At the r2SCAN+D3(BJ)-ATM level, lutetium at the scandium position (Lu(Sc)) in 2H-ScCuO₂ (P6₃/mmc, hexagonal) (5.56% Lu doping) shows a calculated largest gap near EF of 2.589 eV and a calculated energy of the lowest unoccupied state relative to the highest occupied state of 2.589 eV. Measurements on undoped ScCuO2 (phase not stated) find an optical gap of 3.3 eV.

According to r2SCAN+SOC, the (10-10) surface of Ti3Mo3Al2 (R32) (4.1 Å film) has a density of states within about 0.2 eV of the Fermi energy of 0.890 states/eV per atom.

According to PBEsol+DMFT, a neutral Al vacancy (next to 4 Ni) in NiAg2Al4 (I4mm) (35-atom cell) has a largest lasting magnetic moment of any d shell in the paramagnetic regime of 0.043 Bohr magnetons and a max. d-shell μ_inst of 0.929 Bohr magnetons.

According to GGA-PBEsol, a neutral selenium vacancy (V(Se)) (site 2 of 3) in Pb₇S₄Se₃ (Cm, monoclinic) (42-site supercell, all Δμ = 0 relative to the elemental phases) has a formation energy E_f of 2.14 eV.

According to HSE, P substituting for N (site 2 of 2) in Ti4InN3 (P63/mmc) (16.7% P) has a calculated energy of the lowest unoccupied state relative to the highest occupied state of 0.000 eV.

According to HSE, VMo6 (R-3m) has a density of states within about 0.2 eV of the Fermi energy of 0.401 states/eV per atom.

At the r2SCAN+SOC level, the (100) YbGa₂Al₂ surface (I4/mmm, tetragonal) (slab thickness = 8.3 Å) shows a γ_surf of 1.01 J/m2.

According to GGA-PBEsol, WRh2 (I41/amd) has a density of states within about 0.4 eV of the Fermi energy of 0.781 states/eV per atom, a Voigt–Reuss–Hill shear modulus of 170.5 GPa, a Hill-averaged Young's modulus of 433.4 GPa, a C11 of 483.6 GPa, a C12 of 226.1 GPa and a C13 of 233.6 GPa.

According to HSE, the (100) TaPd₃ surface (Pmmn, orthorhombic) (slab thickness = 9.1 Å) has a calculated bandgap of 0.00 eV.

According to r²SCAN, a neutral Se vacancy (site 1 of 4) in Zn2SSe (Cm) (32-atom cell) has an average nearest-neighbor outward relaxation at the defect site of -0.264 Å and a max. displacement of host atoms of 0.757 Å.

At the PBEsol+DMFT level, the (0001) Fe₉PtPd₂ surface (P3̄m1, trigonal) (slab thickness = 12.7 Å) shows a largest lasting magnetic moment of any d shell in the paramagnetic regime of 2.565 Bohr magnetons and a max. d-shell μ_inst of 2.789 Bohr magnetons.

According to DFT-LDA, the (001) Ir₂Rh surface (Immm, orthorhombic) (slab thickness = 16.2 Å) (remark: doubtful: it includes the strain energy of another functional's geometry) has a γ_surf of 4.01 J/m2.

According to r²SCAN, Na2TiNi2S4 (C2/m) has a density of states within about 0.2 eV of the Fermi energy of 0.596 states/eV per atom, a Voigt–Reuss–Hill shear modulus of 29.36 GPa, a Hill-averaged Young's modulus of 76.04 GPa, a polycrystalline Poisson's ratio ν (Hill average) of 0.295, an aggregate compressional wave velocity VP of 5.195 km/s and a polycrystalline transverse sound velocity of 2.802 km/s.

According to r²SCAN, HfPt₂Cu (I4/mmm, tetragonal) has an a-axis lattice constant of 3.993 Å, a cell parameter along the c axis of 7.752 Å, a ρ_calc of 16.99 g/cm³, an average distance from each atom to its closest neighbor of 2.782 Å and a shortest nearest-neighbor distance of 2.782 Å.

At the HSE level, the (100) surface of Cu8P (I4/mmm) (11.3 Å film) shows a calculated bandgap of 0.00 eV.

According to PBEsol+D3(BJ)-ATM, Ba₂P (Fd3̄m, cubic) has a mean atomic volume of 44.3 Å3/atom.

At the HSE level, the (100) surface of Al2MoO6 (P42/mnm) (4.5 Å film) shows a γ_surf of 0.97 J/m2.

According to r²SCAN, the (11-20) surface of InAlPSb (P3m1) (6.4 Å film) has a γ_surf of 0.61 J/m2.

According to DFT-LDA, lead at the silicon position (Pb(Si)) (site 1 of 8) in GeSi₈C (R3m, rhombohedral) (sublattice concentration 1/32) (remark: doubtful: it includes the strain energy of another functional's geometry) has a ΔE_sub of 1.71 eV.

At the HSE12s level, a slab cut parallel to the (0001) plane of Mg₃Bi₂ (approximately 14 Å thick, with As on the outermost Bi sites) shows a calculated min. direct gap of 0.678 eV.

At the r²SCAN level, the (100) surface of KPdH (Cmcm) (10.9 Å film) shows an electron affinity of 2.12 eV.

According to r²SCAN, gold at the gallium position (Au(Ga)) (site 1 of 2) in hexagonal Ga₂S₃ (sublattice concentration 1/12) has a ΔE_sub of 3.26 eV.

According to HSE, B3AlNAs3 (Amm2) has a formation energy per atom of -0.23 eV per atom.

According to r²SCAN, the (100) InGa₂As₂Sb surface (Imm2, orthorhombic) (slab thickness = 6.3 Å) has an average distance from each atom to its closest neighbor of 2.515 Å, a distance between the top and bottom atomic planes of the slab of 5.029 Å and a shortest nearest-neighbor distance of 2.430 Å.

According to LMBJ, a neutral oxygen vacancy (V(O)) in LiO (P6̄m2, hexagonal) (48 atoms per supercell) has a calculated largest gap near EF of 5.079 eV and a calculated energy of the lowest unoccupied state relative to the highest occupied state of 5.079 eV. Measurements on undoped LiO (P63/mmc) find an optical gap of 3.0 eV (powder, 295 K, UV/Vis diffuse reflectance).

According to GAM, gold at the iridium position (Au(Ir)) in V₆IrNi (Pm3̄, cubic) (sublattice concentration 1/4) has a density of states within about 0.4 eV of the Fermi energy of 1.205 states/eV per atom.

At the BEEF-vdW level, GdBiO₄ (P2₁/c, monoclinic) shows a maximum local spin moment of 6.757 Bohr magnetons.

At the GGA-PBEsol level, a slab cut parallel to the (111) plane of Ir₆Al₂B (~9 Å thick, indexed on the ordered crystal's axes, outermost Al replaced by Ga) shows an average distance from each atom to its closest neighbor of 2.183 Å, a height difference Δz between the highest and lowest atoms of 6.947 Å and a dNN between a substituted site and the rest of the film of 2.780 Å.

According to GGA-PBEsol, the (010) surface of Ni4InSb (Cmcm) (8.7 Å film) has a γ_surf of 1.46 J/m2.

At the PET-OMat-S (machine-learned potential) level, germanium at the silicon position (Ge(Si)) in Nb₅Cu₄Si₄ (I4/m, tetragonal) (sublattice concentration 1/12) shows a ΔE_sub of 0.58 eV.

According to DFT-LDA, the (100) CdSe surface (Pmmn, orthorhombic) (slab thickness = 6.5 Å) (remark: doubtful: it includes the strain energy of another functional's geometry) has a γ_surf of 0.40 J/m2.

At the PET-OMat-S (machine-learned potential) level, Zr₃CoRuSn₃ (P6̄2c, hexagonal) shows a polycrystalline transverse sound velocity of 2.502 km/s and an elastic Debye temperature θD of 307.4 K.